trigonal ordered CuIn0.5Al0.5O2 (space group P-31m); revPBE+D3 (remark: doubtful: it includes the strain energy of another functional's geometry); E_form: -1.5 eV atom⁻¹
orthorhombic BaTiO3; DFT-LDA; me*: 0.69 m0 [measured: BaTiO3 (P4mm): electron mass = 6.5 m_e (n-type)]
orthorhombic ordered In0.2Ga0.8As (space group Imm2), +2% biaxial strain in the (001) plane, other dimensions held; DFT (PBE); strain energy: 7.381 meV atom⁻¹; mean in-plane normal stress in the tension-positive convention: 2.389 GPa
MnFe2 (space group C2/m), -1.6% biaxial strain in the (010) plane; MEAM (force field); volume per atom: 12 Å³ per atom
trigonal GeY2Sb2Te7 (space group P3m1), +1.5% biaxial strain in the (0001) plane; DFT-LDA; volume per atom: 31 Å³ per atom
tetragonal GeZrO3 (space group P4mm); DFT (PBE) (remark: doubtful); unit-cell parameter c: 4.461 Å
rhombohedral HfNbC2 (space group R-3m); DFT (PBE); calculated density: 10.35 g/cc; average nearest-neighbor distance ⟨dNN⟩: 2.268 Å
orthorhombic TiTaCu2 (space group Pmmm); DFT (PBEsol); frequency of the lowest Γ-point optical mode (negative values denote imaginary frequencies): 106.2 cm⁻¹
YScGa2N4 (space group R3m); PET-MAD-S 1.6 (machine-learned potential); volume per atom: 11 Å³ per atom
trigonal ordered In0.5Al0.5Se0.5Te0.5 (space group P3m1), +0.8% biaxial strain in the (0001) plane; DFT-LDA; calculated minimum direct band gap: 0.385 eV
hexagonal Ca2Sc2CAs2 (space group P-6m2), +2.4% uniaxial strain along [0001]; DFT (PBEsol) (remark: without LO-TO splitting); ω_max(Γ): 405 cm⁻¹
monoclinic ordered Si0.5Ge0.5 (space group Cm), +1.5% shear strain between [001] and [010]; HSE06@PBE; calculated minimum direct band gap: 1.050 eV
hexagonal WN (space group P-6m2); DFT (PBE); volume per atom: 10 Å³ per atom [measured: volume = 10.23 Å³/atom (diffraction)]
cubic IrSn2 (space group Fm-3m), at 4 GPa; DFT (PBE); volume per atom: 22 Å³ per atom [measured: IrSn2 (Fm-3m) at ambient pressure: volume = 21.22 Å³/atom (diffraction)]
orthorhombic MgMnSeTe (space group Pmm2); DFT (PBEsol) (remark: not the ground state); calculated electronic band gap: 0.6 eV
hexagonal Cr4AlN3 (space group P63/mmc); PET-OMat-S (machine-learned potential) (remark: without LO-TO splitting); ω_max(Γ): 595 cm⁻¹
Hf6AlC7 (space group R-3m); SevenNet-0 (machine-learned potential); volume per atom: 12 Å³ per atom
β-Si3N4, +2% biaxial strain in the (10-10) plane; DFT (PBE); unit-cell parameter c: 2.984 Å; calculated density: 3.055 g/cc; average nearest-neighbor distance ⟨dNN⟩: 1.752 Å; shortest Si–X distance (X in the first shell): 1.745 Å; maximum distance from Si to its first-shell neighbors: 1.773 Å; strain perpendicular to the (10-10) plane: -1.415 % [measured: unstrained Si3N4 (β, P63/m): a = 7.59, c = 2.9 Å, density = 3.1 g/cm³ (ceramic, hot-pressed)]
trigonal SnZrNb2S8 (space group P3m1), -1.6% biaxial strain in the (0001) plane; PBE+D3(BJ); near-Fermi-level density of states (DOS, window half-width ≈ 0.4 eV): 0.322 states/eV per atom; strain energy: 5.761 meV atom⁻¹; mean in-plane normal stress in the tension-positive convention: -3.000 GPa
B8 MgTe, +2% biaxial strain in the (10-10) plane; DFT (PBEsol) (remark: without LO-TO splitting); ω_max(Γ): 296 cm⁻¹
orthorhombic FeCoNi (space group Amm2); DFT (PBEsol); net spin moment: 1.6 Bohr magnetons per atom [measured: Fe0.3333Co0.3333Ni0.3333 (alloy, Fm-3m): saturation moment per atom = 1.7 μB (5 K, SQUID magnetometry)]
monoclinic InGa5As6 (space group Cm); DFT (PBEsol); ⟨dNN⟩ (As site, 4-fold coordination): 2.484 Å
orthorhombic ordered Ta0.5Nb0.5P (space group Imm2); LAK; volume per atom: 16 Å³ per atom
orthorhombic CoCu (space group Pmm2); MEAM (force field); frequency of the lowest Γ-point optical mode (negative values denote imaginary frequencies): 93.22 cm⁻¹